Ba2CrV2O9 [P21]
functional: PBE+U
magnetic moment: 0.14 μB/atom

NiFe2 [P-3m1]
functional: RPBE
magnetic moment: 1.92 μB/atom

TaVO4 [P2/m]
functional: HSE06
remark: not the ground state
magnetic moment: 0.00 μB/atom

WRuCo6 [P-6m2]
functional: PBE
magnetic moment: 0.52 μB/atom

TiIn [Pm-3m]
functional: r²SCAN
remark: doubtful
magnetic moment: 0.49 μB/atom

Li2IrMoO6 [R-3]
functional: LDA
magnetic moment: 0.08 μB/atom

RbCuAlN2 [P-4m2], +1% biaxial strain in the (001) plane
functional: LDA
magnetic moment: 0.00 μB/atom

Sr2HfMnO6 [P4/mmm], at 20 GPa
functional: r²SCAN
remark: not the ground state
magnetic moment: 0.30 μB/atom

W2PtReS8 [P3m1]
functional: r²SCAN+D3(BJ)
magnetic moment: 0.08 μB/atom

MnFe4Co2 [Fmm2], -0.8% biaxial strain in the (001) plane
functional: PBE
magnetic moment: 2.01 μB/atom

Sr2LaRuO6 [R-3], +1.5% biaxial strain in the (11-20) plane
functional: PBE0@PBE
magnetic moment: 0.30 μB/atom

CaCrMoO6 [P312]
functional: LDA
magnetic moment: 0.22 μB/atom

Co3Nb4O13 [R3m]
functional: r²SCAN
magnetic moment: 0.45 μB/atom

MgMn2Se4 [Fd-3m], spins alternating (001) planes
functional: LDA
magnetic moment: 0.00 μB/atom

MnFePd6 [Fm-3m]
functional: PBE
magnetic moment: 1.09 μB/atom

La2MnAlO6 [P4/mmm]
functional: MS2
remark: doubtful: the run may have ended in a false, metastable or unconverged electronic or spin state
magnetic moment: 0.20 μB/atom

IrMn [P4/mmm]
functional: LAK
remark: doubtful
magnetic moment: 1.53 μB/atom

CuCr4AlTe8 [F-43m], +2.4% uniaxial strain along [110]
functional: PBE
magnetic moment: 0.85 μB/atom

MnHg2Ge2 [Fmmm]
functional: vdW-DF-C09
remark: not the ground state
magnetic moment: 0.15 μB/atom

TlNiZrF7 [Cmcm]
functional: r²SCAN
magnetic moment: 0.20 μB/atom

NaNiSi2O6 [C222]
functional: r²SCAN
magnetic moment: 0.00 μB/atom

B20-type MnGe
functional: r²SCAN
magnetic moment: 1.11 μB/atom
lab value: saturation moment per atom 1 μB (cubic B20 (FeSi type), ceramic, high-field magnetisation)

NiO [Fm-3m]
functional: HSEsol
remark: not the ground state
magnetic moment: 1.00 μB/atom

Mn2OSe [R-3m]
functional: PBEsol
magnetic moment: 2.02 μB/atom